- Nb₂Ta₃HfC₃ [P3m1]: DFT-LDA volume 13.7 A^3/atom
- InS [Pnnm], -1.6% (001) biaxial strain: r2SCAN meta-GGA volume 24.2 A^3/atom [measured: unstrained InS (Pnnm): volume = 23.29 Å³/atom (diffraction)]